Computed values

With PBEsol, we obtain for orthorhombic ordered Sn$_{0.25}$Si$_{0.75}$O$_2$ in Cmmm a lattice constant a of 6.040 Å, a lattice constant b of 6.222 Å, a lattice constant c of 5.673 Å, a density of 5.156 g/cm³, a mean distance to the nearest neighbour of 1.809 Å and a mean distance from Sn to its 6 nearest neighbours of 2.008 Å.
With PBE, we obtain for monoclinic NaTiSi$_2$O$_6$ in C2/c a lattice constant a of 9.932 Å, a lattice constant b of 8.833 Å and a lattice constant c of 5.311 Å. As measured, it has a = 9.692, b = 8.874, c = 5.301 Å (single crystal, single-crystal X-ray diffraction, on the paper's own axes).
With PBE+D3(BJ), we obtain for a $\mathrm{As_{Te}}$ center (6-fold site) in rhombohedral antimony telluride in R-3m (4.76% As doping) a lattice constant a of 4.244 Å, a lattice constant c of 30.00 Å, a mean distance from the doped site to its 6 nearest neighbours of 2.958 Å and a change in volume per atom of -0.857 %.
Calculations on cubic CsRbAgInBr$_6$ in F-43m with PBEsol yield a lattice constant a of 10.89 Å.
Calculations on TiReSi in P-62m with r2SCAN yield a lattice constant a of 6.776 Å and a lattice constant c of 3.229 Å. Experiment gives TiReSi (P-62m) a = 6.787, c = 3.223 Å.
With PBEsol, we obtain for CuPt-ordered InGaAs2 in R3m a lattice constant a of 4.153 Å, a lattice constant c of 20.42 Å, a density of 5.462 g/cm³, a mean distance to the nearest neighbour of 2.498 Å and a shortest distance between two atoms of 2.445 Å.
Calculations on cubic silver in Fm-3m with PBE yield a lattice constant a of 4.146 Å, a density of 10.05 g/cm³, a mean distance to the nearest neighbour of 2.932 Å and a mean distance from Ag to its 12 nearest neighbours of 2.932 Å. When it is measured, a = 4.08 Å (cubic, 300 K) and the density is 10.5 g/cm³ (pure).
Calculations on HfZrO4 in I41/a with PBEsol yield a lattice constant a of 5.048 Å and a lattice constant c of 10.31 Å.
Calculations on rhombohedral ordered Hf$_{0.2}$Ti$_{0.8}$N in R-3m with r2SCAN yield a lattice constant a of 3.046 Å and a lattice constant c of 37.08 Å.
Calculations on trigonal SnSi$_5$C$_6$ in P3m1 with PBE yield a lattice constant a of 3.176 Å and a lattice constant c of 15.68 Å.
With PBEsol, we obtain for a $\mathrm{Na_{Ca}}$ center in trigonal CaCd$_2$P$_2$ in P-3m1 (substituted fraction x = 1/6) a lattice constant a of 4.248 Å, a lattice constant c of 6.944 Å, a mean distance from the doped site to its 6 nearest neighbours of 2.998 Å and a change in volume per atom of 0.040 %.
With PBEsol, we obtain for a $\mathrm{Ga_{Si}}$ center in orthorhombic NbWCSi in Pmm2 (substituted fraction x = 1/8) a lattice constant a of 2.842 Å, a lattice constant b of 2.862 Å, a lattice constant c of 6.613 Å, a mean distance from the doped site to its 10 nearest neighbours of 2.784 Å and a change in volume per atom of 0.531 %.